DFT results

At the HSE level, RaGe4O9 (P321) shows a theoretical minimum direct band gap of 5.00 eV.
At the r²SCAN level, Ce2CuGa3 (P3m1) shows a cell volume per atom of 21.9 Å3/atom.
According to BEEF-vdW, on RPBE's structures, CaMgPb(101) (Pnma) has an E_ads(H) from BEEF-vdW of -0.72 eV, an E_ads of CO (BEEF-vdW) of -0.73 eV and a hydrogen adsorption energy minus CO adsorption energy calculated with the BEEF-vdW functional of 0.02 eV.
In the lab, CuGaO2 (R-3m) shows a volume of 11.32 Å³/atom (diffraction). At the r2SCANh level, delafossite CuGaO2 (R-3m) shows a cell volume per atom of 10.8 Å3/atom.
In the lab, LiNbO3 (R3c) shows an electron affinity of 1.5 eV. At the HSE06, as a correction to r2SCAN+rVV10 level, the (11-26) surface of paraelectric LiNbO3 (R-3c) (remark: a learned potential puts a cut that couldn't be used 0.10 J/m² lower; the crystal distorts in a learned potential) shows an E_vac − E_VBM (HSE06) of 8.19 eV and an electron affinity χ of the lowest-energy surface calculated with HSE06 of 4.23 eV.
At the r²SCAN level, a neutral B monovacancy in MgB2O4 (Pbcn) shows a change in total supercell magnetisation on introducing a vacancy of 1 Bohr magnetons.
According to HSE, AgCu8Mg16In7Se32 (P1) has a theoretical band gap of 0.00 eV.
At the r2SCAN+rVV10 level, Nb2MoO6 (P4_2/mnm) shows a cell volume per atom of 11.6 Å3/atom.